First-principles data

With PBE, we obtain for Mo2Ag2Cu in I4mm a length of lattice vector a of 2.697 Å and a lattice constant c of 21.43 Å.
Calculations on rock-salt BaTe in Fm-3m with PBEsol yield a length of lattice vector a of 6.949 Å, a calculated density of 5.244 g/cm³, an average nearest-neighbor distance of 3.475 Å and a closest atom–atom distance of 3.475 Å. Measurements on it find a = 7 Å (cF8) and a density of 5.13 g/cm³ (298 K).
With PBE+D3(BJ), we obtain for ordered In0.5Ga0.5Se0.5Te0.5 in P3m1 a length of lattice vector a of 4.047 Å and a lattice constant c of 16.71 Å.
Calculations on an atomically thin sheet of H1 Si3 with PBEsol yield a length of lattice vector a of 3.824 Å and a separation of the outermost nuclei along the surface normal of 10.07 Å.
Calculations on a tin-on-antimony substitution (next to 3 Al and 1 In) in ordered In0.5Al0.5Sb in R3m (1 in 14) with r²SCAN yield a length of lattice vector a of 4.491 Å, a lattice constant c of 22.14 Å, a doped-site bond distance d_avg, averaged over the 4 nearest neighbours of 2.701 Å and a change in average atomic volume of -0.010 %.
Calculations on Y2 Zn17 in R-3m with r²SCAN yield a length of lattice vector a of 8.867 Å and a lattice constant c of 12.95 Å. When it is measured, a = 8.971, c = 13.139 Å (single crystal, single-crystal diffraction).
Calculations on ordered HgTe0.75Se0.25 in P-43m with PBE yield a length of lattice vector a of 6.562 Å.
Calculations on ordered In0.5Ga0.5N in I-42d with r²SCAN yield a length of lattice vector a of 4.777 Å and a lattice constant c of 9.378 Å.
Calculations on Nb1 S3 Se1 W1 in Cm with PBE+D3(BJ) yield a length of lattice vector a of 24.94 Å, a lattice constant b of 3.264 Å, a lattice constant c of 5.660 Å, a calculated density of 6.677 g/cm³, an average nearest-neighbor distance of 2.439 Å and a β (conventional cell) of 102.7 degrees.
Calculations on a gallium-on-aluminum substitution in B2 nickel monoaluminide (6.25% Ga) with r²SCAN yield a length of lattice vector a of 2.862 Å, a doped-site bond distance d_avg, averaged over the 8 nearest neighbours of 2.482 Å and a change in average atomic volume of 0.106 %.
Calculations on Cl4 Mn1 Na2 in Pbam with PBEsol yield a length of lattice vector a of 6.872 Å, a lattice constant b of 11.72 Å and a lattice constant c of 3.801 Å. In the lab, Cl4 Mn1 Na2 (Pbam) shows a = 6.93, b = 11.86, c = 3.86 Å (diffraction, on the paper's own axes).
With PBE+D3(BJ), we obtain for ordered BiBr0.5I2.5 in Cm a length of lattice vector a of 7.503 Å, a lattice constant b of 12.84 Å and a lattice constant c of 6.871 Å.
With r²SCAN, we obtain for a tungsten-on-titanium substitution in Si3 Ti2 Zr3 in P6_3/mcm (1 in 8) a length of lattice vector a of 7.782 Å, a lattice constant c of 5.314 Å, a doped-site bond distance d_avg, averaged over the 8 nearest neighbours of 2.691 Å and a change in average atomic volume of -0.547 %.
With PBEsol, we obtain for a (010) thin film of ordered Sc0.5In0.5N (about 8 Å thick ({110} on the underlying cubic axes)) a length of lattice vector a of 5.567 Å, a lattice constant b of 10.69 Å, an average nearest-neighbor distance of 2.170 Å and a separation of the outermost nuclei along the surface normal of 6.483 Å.
Calculations on O substituting for N (site 4 of 4) in Ge3N4 in P31c (1 in 16) with PBE yield a length of lattice vector a of 8.345 Å, a lattice constant c of 6.067 Å, a doped-site bond distance d_avg, averaged over the 3 nearest neighbours of 1.945 Å and a change in average atomic volume of 2.282 %.
With PBE, we obtain for a substitutional chromium impurity in ferrite (iron) (1 in 32) (remark: doubtful) a length of lattice vector a of 2.841 Å, a doped-site bond distance d_avg, averaged over the 8 nearest neighbours of 2.457 Å and a change in average atomic volume of 0.754 %.